Calculated properties

crystal	space group	case	lab value	method	remark	result
InAl3N4	P3m1	-	-	r²SCAN	-	electron effective mass 0.28 electron masses
Be2ZnCd3Se6	P1	-	-	SevenNet-0+D3(BJ) (machine-learned potential)	-	bulk modulus 59 GPa
Sc3GaO6	R3	-	-	PW91	-	calculated smallest direct gap 4.330 eV
lithium indium telluride	I-42d	constrained to the LiGaTe2 lattice	-	GGA-PBEsol	-	electron effective mass 0.42 electron masses
PdSi	P213	on the lattice of CoSi	-	GGA-PBEsol	-	density of states within about 0.2 eV of the Fermi level 0.300 states/eV per atom
orthorhombic gadolinium scandate	-	-3% uniaxial deformation along [100]	unstrained GdScO3 (Pnma): volume 12.47 Å³/atom (diffraction)	PET-OMat-S (machine-learned potential)	-	volume 12.7 Å³ per atom
KInSn	F-43m	-	-	GGA-PBE	without LO-TO splitting	highest zone-center phonon 151 cm⁻¹
NbWTi2O8	Pm	-0.5% (001) biaxial strain	-	RPBE	-	density of states within about 0.4 eV of the Fermi level 0.418 states/eV per atom
fluorite-type ScH2	Fm-3m	-	-	GGA-PBEsol	-	density of states within about 0.2 eV of the Fermi level 0.233 states/eV per atom; mean Fermi velocity 5.664 10⁵ m/s
In4PAs2Sb	Amm2	+0.8% uniaxial deformation along [010]	-	r²SCAN	-	calculated band gap 0.00 eV
H3Cu2O3Cl	R-3m	-	volume 10.50 Å³/atom (diffraction)	MACE-MPA-0 (machine-learned potential)	-	volume 11.1 Å³ per atom
tungsten ditelluride	-	2D slab	-	GGA-PBEsol	-	electron affinity 3.52 eV
β′-MgAg	-	-1.5% (111) biaxial strain	unstrained MgAg (Pm-3m): band gap 0 eV (metallic, no gap)	vdW-DF-C09	-	calculated band gap 0.00 eV
Sn2TiNbO6	P4/mmm	-	-	GGA-PBEsol	-	magnetic moment 0.02 μB per atom
CoFe	Cm	under uniaxial strain of +2.4% in the [100] direction, other dimensions fixed	unstrained CoFe (Pm-3m): ordered moment 2.8 μB (for Fe, ordered alloy, approximate, neutron diffraction and magnetization)	GGA-PBEsol	-	density of states within about 0.2 eV of the Fermi level 0.800 states/eV per atom; spin polarisation near the Fermi level -62.61 %; largest spin moment on one atom 2.620 μB; energy relative to the unstrained cell 5.958 meV/atom; uniaxial stress, positive in tension 7.427 GPa
anatase-type tin dioxide	-	-	SnO2 (P42/mnm): volume 11.91 Å³/atom (diffraction)	LDA	-	volume 13.3 Å³ per atom